## CuNb5 [P4/mmm]
DFT-r2SCAN results
atomic volume: 17 Å3/atom

## Si2Te3 [P-31m]
rev-vdW-DF2 results
atomic volume: 28 Å3/atom

## TaCs2BrCl3I2 [Fmm2]
DFT-PBEsol results
atomic volume: 35 Å3/atom

## Ni2CuFe3Pd [P1]
MACE-MPA-0 (machine-learned potential) results
atomic volume: 12 Å3/atom

## Al8Pt2Rh3Co [Cm]
DFT-r2SCAN results
atomic volume: 14 Å3/atom

## TaHf2Se6 [C2/m]
r2SCAN+D3(BJ) results
atomic volume: 25 Å3/atom

## LaMg4Sr3 [P4/mmm]
DFT-r2SCAN results
atomic volume: 35 Å3/atom

## Al2ScLa [P4/mmm]
PET-OMat-S (machine-learned potential) results
atomic volume: 23 Å3/atom

## Si2PN [P2/m]
DFT-HSE06 results
atomic volume: 16 Å3/atom

## PdF3 [P321]
vdW-DF-cx results
remark: doubtful: it relaxed to a cell whose proportions differ from the given one's by over 8%
atomic volume: 14 Å3/atom
measured: volume = 13.03 Å³/atom (diffraction)

## Ta2BaS6 [C2/m]
DFT-PBEsol results
atomic volume: 26 Å3/atom

## NiPt4Fe5 [Pmmm]
DFT-PBEsol results
atomic volume: 13 Å3/atom

## Sn6Au3Ni2Co [C2/m]
MACE-MPA-0 (machine-learned potential) results
atomic volume: 20 Å3/atom

## HBiSe2O6 [Cmc2_1]
SevenNet-l3i5+D3(BJ) (machine-learned potential) results
atomic volume: 17 Å3/atom

## AuCu7 [P-6m2]
PET-MAD-S 1.6 (machine-learned potential) results
atomic volume: 12 Å3/atom

## AlInTe3 [R3m]
r2SCAN+D3(BJ) results
atomic volume: 29 Å3/atom

## HfNb2TaO8 [Pmmm]
DFT-PBEsol results
atomic volume: 12 Å3/atom

## Fe3Ir3Co8 [Cmmm]
DFT-r2SCAN results
atomic volume: 12 Å3/atom

## Fe4P2O11 [P-1]
DFT-PBEsol results
remark: not the ground state
atomic volume: 10 Å3/atom

## Ni7Co5B4 [P1]
DFT-PBEsol results
atomic volume: 9 Å3/atom

## Pt [I4/mmm]
MEAM (force field) results
atomic volume: 15 Å3/atom
measured: Pt (Fm-3m): volume = 15.09 Å³/atom (diffraction)

## ordered W0.5Mo0.5Al [P4mm]
DFT-r2SCAN results
atomic volume: 15 Å3/atom

## RuMo5Nb6 [Immm]
DFT-r2SCAN results
atomic volume: 17 Å3/atom

## AlTlPo2 [I4/mcm]
DFT (LDA) results
atomic volume: 31 Å3/atom

## AuAgCaGeS2Se2 [C2]
DFT-HSE06 results
atomic volume: 26 Å3/atom

## Mg2Zr6Co5Ru3 [Pm]
MACE-MPA-0 (machine-learned potential) results
atomic volume: 16 Å3/atom

## InGa3Al2N4P2 [C2]
DFT-r2SCAN results
atomic volume: 15 Å3/atom

## Cd2Pd5Ag [I4/mmm]
DFT-r2SCAN results
atomic volume: 16 Å3/atom

## ZnBeS2 [Pmc2_1]
DFT-HSE06 results
atomic volume: 17 Å3/atom

## Fe2Co3Pt5 [P4/mmm]
DFT-r2SCAN results
atomic volume: 14 Å3/atom

## ordered CdAs1.75P0.25 [P1]
DFT-PBEsol results
atomic volume: 27 Å3/atom

## Ag3Ca3AsP2 [P-6]
MACE-MPA-0+D3(BJ) (machine-learned potential) results
atomic volume: 20 Å3/atom